Computed values

When IrRu (P-6m2, No. 187) is calculated with PW91, the DOS within ~0.2 eV of EF is 0.871 states/eV per atom and the ⟨vF⟩ is 5.593 10⁵ m/s.
When the (110) surface of CoNi2Cu (Pmm2) (8.0 Å film) is calculated with WC, the DOS within ~0.2 eV of EF is 1.204 states/eV per atom, the near-EF spin polarization is -73.41 % and the maximum spin magnetic moment on a single atom is 1.757 μ_B.
When a film with its surfaces parallel to the (10-10) planes of Sr (strontium) (≈7-Å-thick layer) is calculated with DFT-PBEsol, the DOS within ~0.2 eV of EF is 1.401 states/eV per atom.
When a film with its surfaces parallel to the (100) planes of RhGe (rhodium germanide) (ca. 9 Å thick, outermost germanium exchanged for silicon) is calculated with DFT-PBE, the DOS within ~0.2 eV of EF is 0.603 states/eV per atom.
We ran rev-vdW-DF2 on a nanosheet of tetragonal iron(II) telluride (number of layers: 1) (remark: doubtful: the average over energy may be far from the value at the Fermi level itself, and can even change the other way) and found that its DOS within ~0.2 eV of EF is 0.606 states/eV per atom.
We ran DFT-PBEsol on NbW2Mo3 (C2/m) and found that its DOS within ~0.2 eV of EF is 0.480 states/eV per atom.
When an ordered Ta0.5Nb0.5(010) slab (Cmmm, No. 65) (11.6 Å thick film) is calculated with DFT-PBEsol, the DOS within ~0.2 eV of EF is 1.375 states/eV per atom.
We ran DFT-r2SCAN on a GeNiPtSi(100) slab (P2_1, No. 4) (9.7 Å thick film) and found that its DOS within ~0.2 eV of EF is 0.446 states/eV per atom.
We ran DFT (LDA) on fluorite-type cobalt disilicide (Fm-3m, No. 225) and found that its DOS within ~0.2 eV of EF is 0.350 states/eV per atom and its ⟨vF⟩ is 7.397 10⁵ m/s.
Experiment gives Ni (Fm-3m) an ordered moment of 0.6 μB (for Ni, reduced to saturation at 0 K). We ran WC on Ni (nickel) and found that its DOS within ~0.2 eV of EF is 1.611 states/eV per atom, its ⟨vF⟩ is 2.921 10⁵ m/s, its near-EF spin polarization is -78.73 % and its maximum spin magnetic moment on a single atom is 0.661 μ_B.
When a CuNi3(100) slab (I4/mmm, No. 139) (3.5 Å thick film) is calculated with DFT-PBE, the DOS within ~0.2 eV of EF is 1.567 states/eV per atom, the near-EF spin polarization is -75.06 % and the maximum spin magnetic moment on a single atom is 0.665 μ_B.
When a film with its surfaces parallel to the (0001) planes of Cu (copper) (ca. 13 Å thick, outermost copper exchanged for rhodium) is calculated with DFT-PBE, the DOS within ~0.2 eV of EF is 0.959 states/eV per atom.
When ordered AlP0.5As0.5 (R-3m, No. 166) is calculated with DFT (LDA), the DOS within ~0.2 eV of EF is 0.335 states/eV per atom and the ⟨vF⟩ is 7.091 10⁵ m/s.
We ran BLYP on a HfN3VZr(11-20) slab (P3m1, No. 156) (9.5 Å thick film) (remark: doubtful) and found that its DOS within ~0.2 eV of EF is 0.459 states/eV per atom.
When the (110) surface of WMoN (Imma) (7.5 Å film) is calculated with DFT-r2SCAN, the DOS within ~0.2 eV of EF is 0.539 states/eV per atom.
We ran DFT-PBE on a CoNi2Si6(10-10) slab (P-3m1, No. 164) (6.5 Å thick film) and found that its DOS within ~0.2 eV of EF is 0.515 states/eV per atom.
When As2LiSn2 (R-3m, No. 166) is calculated with DFT-r2SCAN, the DOS within ~0.2 eV of EF is 0.289 states/eV per atom.
We ran DFT-PBEsol on the (010) surface of Pt3Ge (C2/m) (11.7 Å film) and found that its DOS within ~0.2 eV of EF is 0.605 states/eV per atom.
We ran DFT-PBE on a film with its surfaces parallel to the (001) planes of W (tungsten) (ca. 14 Å thick, outermost tungsten exchanged for tantalum) and found that its DOS within ~0.2 eV of EF is 0.910 states/eV per atom.
We ran DFT-PBE on a WC-type niobium mononitride(11-20) slab (7.4 Å thick film) and found that its DOS within ~0.2 eV of EF is 0.567 states/eV per atom.
When a film with its surfaces parallel to the (10-10) planes of Ag (elemental silver) (ca. 7 Å thick, outermost silver exchanged for gold) is calculated with DFT-PBE (remark: doubtful), the DOS within ~0.2 eV of EF is 0.263 states/eV per atom.
We ran DFT-PBEsol on MnNiTe2 (R-3m, No. 166) and found that its DOS within ~0.2 eV of EF is 0.519 states/eV per atom, its ⟨vF⟩ is 4.533 10⁵ m/s, its near-EF spin polarization is 14.59 % and its maximum spin magnetic moment on a single atom is 3.703 μ_B.
When the (10-11) surface of Fe2O3 (R-3c) (5.8 Å film) is calculated with DFT-r2SCAN (remark: doubtful: the average over energy may be far from the value at the Fermi level itself, and can even change the other way), the DOS within ~0.2 eV of EF is 0.358 states/eV per atom.
We ran PBE+D3(BJ) on an Ag2CuSb(010) slab (Pmn2_1, No. 31) (10.3 Å thick film) and found that its DOS within ~0.2 eV of EF is 0.289 states/eV per atom.